DFT results

formula; symmetry; case; method; remark; result; experiment
bcc tin; Im-3m; at 1.5 GPa; vdW-DF2; -; volume 32 Å³/atom; Sn (I41/amd) at ambient pressure: volume 27.06 Å³/atom (298 K, diffraction)
MnPt5Sb; P4/mmm; -; PBEsol; without LO-TO splitting; top optical phonon 211 cm-1; -
Au2In; P63/mmc; -; revTPSS; doubtful: it includes the strain energy of another functional's geometry; energy of formation -0.1 eV/atom; -
Sc5SiTe4; I4/m; -; PET-OMAD-S (machine-learned potential); without LO-TO splitting; top optical phonon 368 cm-1; -
BCePRu2; Cmcm; -; PBEsol; -; lowest optical phonon at the zone centre (negative if imaginary) 103.0 cm⁻¹; -
alpha-lead(IV) oxide; -; at 6 GPa; HSE06; -; calculated band gap 0.5 eV; PbO2 (β, P42/mnm) at ambient pressure: optical gap 1.7 eV
CsCl-type MnPd; -; +2.4% equibiaxial strain in (001), other strain components zero; r2SCAN; not the ground state; net moment 2.3 μB/atom; -
Cu2InNi2Pd; P3m1; -; HSE06; -; density of states within about 0.2 eV of the Fermi level 0.343 states/eV per atom; -
CoCuTi; I4mm; at 7.5 GPa; PBEsol; -; "density of states within about 0.2 eV of the Fermi level 0.750 states/eV per atom; mean Fermi velocity 2.121 10⁵ m/s; spin polarisation near the Fermi level -4.07 %"; -
CaCrRh2; P4/mmm; at 9 GPa; PBEsol; -; "density of states within about 0.2 eV of the Fermi level 0.762 states/eV per atom; mean Fermi velocity 3.344 10⁵ m/s; spin polarisation near the Fermi level 28.83 %; largest spin moment on one atom 1.759 μB; magnetocrystalline anisotropy (positive for an easy axis) 0.066 meV/atom; magnetocrystalline anisotropy per volume (positive for an easy axis) 0.711 MJ/m³"; -
Ag3Au4Pd; I4/mmm; biaxially strained by +2.4% in the (001) plane; r2SCAN; -; "lattice constant a 4.187 Å; lattice constant c 15.68 Å; density 14.71 g/cm³; mean distance to the nearest neighbour 2.858 Å; shortest distance from Au to its first shell of neighbours 2.849 Å; longest distance from Au to its first shell of neighbours 2.961 Å"; -
Zn4O3S; I-42m; +1.6% uniaxial strain along [110]; TASK; -; mean electron mass 0.23 m_e; -
AgSiU; P63/mmc; -; PBEsol+SOC; -; "density of states within about 0.2 eV of the Fermi level 1.585 states/eV per atom; largest spin moment on one atom 1.846 μB; largest orbital moment on one atom, in size 0.690 μB"; -
trirutile O6Ta2V; -; biaxially strained by +1% in the (001) plane; r2SCAN; not the ground state; net moment 0.3 μB/atom; -
Fe2SnZr; Fm-3m; -; r2SCAN; without LO-TO splitting; top optical phonon 250 cm-1; -
Cl6GaLu; C2; in the unit cell of InGaCl6; HSE06+D3; -; "onset of strong absorption (10 per μm) 5.451 eV; reflectance at 589 nm 8.363 %; refractive index at 589 nm 1.814; extinction coefficient at 589 nm 0.000; refractive index at 193 nm 2.012; extinction coefficient at 193 nm 0.219"; -